First-principles data

LDA against the same mixture relaxed again run on TaCaN2 in R-3m, compare: mixture finished: ΔE_LDA vs. competing-phase mixture = -81 meV/atom
HSE06 hybrid DFT run on ordered Ga0.75Al0.25N in Pm finished: calculated Eg^dir = 3.76 eV, calculated fundamental gap including spin–orbit effects = 3.76 eV; vs experiment: Ga0.75Al0.25N (alloy, amorphous): optical gap 4.1 eV (film, from transmission cutoff near 300 nm, UV-visible transmission); Ga0.75Al0.25N (alloy, P63mc): band gap 3.95 eV (film, 106 nm, 300 K, spectroscopic ellipsometry)
r2SCAN+rVV10 run on Fr3Sb2Cl9 in Pnma finished: magnetic moment per atom = 0.00 Bohr magnetons per atom
r2SCAN meta-GGA run on Zn2La4O(001) slab in I4/mmm (remark: on (001), next to La and Zn) finished: r2SCAN H2* dissociation barrier = 0.39 eV, r2SCAN E_act for surface dissociation of H2 (gas-phase initial state) = 0.29 eV, H2 dissociated-state energy with the fragments next to each other (r2SCAN meta-GGA) = -0.77 eV, transition-state (TS) energy for H2 splitting at the r2SCAN level = 0.29 eV
HSE06 hybrid DFT run on ordered Mg0.6Hg0.4Se in I-4m2 finished: calculated Eg^dir = 1.45 eV
r2SCAN+rVV10 run on beta-aluminium telluride in P21/c finished: compression modulus = 18 GPa
RPBE run on InPt2Te3(0001) slab in P-3m1 (remark: on (0001), next to In and Te) finished: RPBE activation energy for O2 dissociation from the gas phase = 1.21 eV, RPBE transition-state energy for O2 dissociation = 1.21 eV
r2SCAN+rVV10 run on W2Bi2O9 in Pbcn finished: G = 55 GPa, tensile modulus = 134 GPa
r2SCAN meta-GGA run on Ga8Mg3K in P3m1 finished: average volume per atom = 19.8 A^3/atom
HSE06 hybrid DFT run on Sc3MoN4 in P2/c finished: calculated Eg^dir = 1.46 eV
r2SCAN meta-GGA run on PtHfLa in I4/mmm finished: average volume per atom = 25.1 A^3/atom
r2SCAN meta-GGA run on CoFe5 in P-3m1 finished: calculated bandgap = 0.00 eV
r2SCAN+rVV10 run on Bi2AgLa in P4/nmm finished: G = 28 GPa, tensile modulus = 74 GPa
RPBE run on ZrNi2Ge(11-20) slab in P63/mmc, slab: large finished: RPBE ΔE_ads(*H) = -0.715 eV
r2SCAN+rVV10 run on Sn15TiH64(1-11) slab in P1 finished: surface energy per unit area = 0.08 J/m2
r2SCAN+rVV10, against HSE06's band edges run on ordered Sb2Se1.5S1.5 in Pmc21, substitutional Pd on the Sb site finished: defect luminescence band maximum = 0.75 eV, classical capture barrier height in the configuration coordinate diagram = 0.38 eV
r2SCAN+rVV10 run on SiSe2 (silicon diselenide) in P21/c finished: magnetic moment per atom = 0.00 Bohr magnetons per atom
HSE06 hybrid DFT run on NbZrO4F in Cc finished: calculated bandgap = 4.75 eV
r2SCAN meta-GGA run on V11Ge8(100) slab in Pnma finished: workfunction = 4.59 eV
r2SCAN meta-GGA run on Ba4Zr3O10 in I4/mmm finished: compression modulus = 138 GPa
r2SCAN meta-GGA run on monoclinic Cu2SiS3 finished: G = 39 GPa, tensile modulus = 103 GPa
r2SCAN meta-GGA run on Hf3CN2 in Immm finished: density ρ = 13.39 g/cm^3, cohesive energy of the solid = 7.73 eV atom⁻¹, N(EF) = 0.245 per eV per atom
r2SCAN meta-GGA run on CdDy5 in C2/m finished: average volume per atom = 29.8 A^3/atom
HSE06 hybrid DFT run on LiI·H2O in Pmma finished: calculated bandgap = 4.81 eV